Computed values

Ti4AlGeC2 in P-6m2 was studied in PET-OMat-S (machine-learned potential), where its Hill-averaged shear modulus GH equals 109.2 GPa, its polycrystalline Young's modulus (Hill) equals 261.3 GPa, its elastic constant C11 equals 288.6 GPa, its elastic constant C12 equals 81.89 GPa, its elastic constant C13 equals 62.62 GPa and its elastic constant C33 equals 298.7 GPa. Within GW (G₀W₀@PBE), orthorhombic GeSiO4 in Cmmm (same cell size and shape as SnSiO4) is found to have a calculated electronic band gap of 2.91 eV. Within GGA-PBE, tetragonal yttrium oxytelluride in I4/mmm is found to have a hole effective mass (harmonic mean over directions) of 0.410 m₀. tetragonal FeInSe2 in I4/mcm was studied in GGA-PBEsol (remark: doubtful), where its density of states within about 0.2 eV of the Fermi energy equals 0.921 states/eV per atom. Within GGA-PBEsol, tetragonal Sn2BiNaO6 in P4/mmm is found to have a D_calc of 7.142 g/cm^3, a mean NN distance of 2.172 Å, a cell parameter a of 4.026 Å, a c of 8.110 Å and an average distance from the Sn site to its 6 nearest neighbors of 2.031 Å. Sc2InGaO6 in R3 (+1.5% biaxial strain in the (0001) plane, other dimensions held) was studied in GGA-PBE, where its conduction-band effective mass equals 0.42 m₀. trigonal Ga2InSb2As in P3m1 (biaxially strained by +0.5% in the (11-20) plane) was studied in MACE-MPA-0 (machine-learned potential), where its strain energy equals 0.428 meV per atom and its mean in-plane stress (negative in compression) equals 0.455 GPa. Within LDA, cubic Mg3PH3 in Pm-3m is found to have a conduction-band effective mass of 0.27 m₀. orthorhombic GeSiCSn in Pmm2 (at a pressure of 10 GPa) was studied in GGA-PBEsol, where its density of states within about 0.2 eV of the Fermi energy equals 0.240 states/eV per atom and its average Fermi velocity equals 8.843 10⁵ m/s. Within MACE-MPA-0 (machine-learned potential), orthorhombic NiPdPtFe in Pmmm is found to have a bulk modulus K of 193 GPa. CsRbPb2Sn2O7 in P3 (+1% uniaxial strain along [1-100]) was studied in GGA-PBEsol (remark: doubtful: the cells may differ in a second way, such as a distortion that only some of them made, so their differences needn't come from the stated change), where its strain energy equals -0.645 meV per atom and its stress along the uniaxial loading direction (positive for tension) equals 0.540 GPa. tetragonal ZrAl2BaO6 in P4/mmm was studied in GGA-PBEsol, where its cell volume per atom equals 10.4 Å3/atom. TlAuBi2 in P4/mmm was studied in GGA-PBE (remark: doubtful: the k-mesh, or the interpolation on it, may be too coarse), where its density of states within about 0.2 eV of the Fermi energy equals 0.539 states/eV per atom and its average Fermi velocity equals 7.940 10⁵ m/s. tetragonal Bi4Au2YLa in P4mm (under uniaxial strain of +1% in the [100] direction) was studied in GGA-PBEsol, where its cell volume per atom equals 26.2 Å3/atom. When unstrained SiO2 (P3221) is measured, the volume is 12.56 Å³/atom (diffraction). alpha-quartz silica in P3_221 (under uniaxial strain of -1.2% in the [0001] direction) was studied in PBE+D3, where its cell volume per atom equals 12.5 Å3/atom. Within rev-vdW-DF2, Mg3GeO4 in Cm is found to have a cell volume per atom of 10.9 Å3/atom.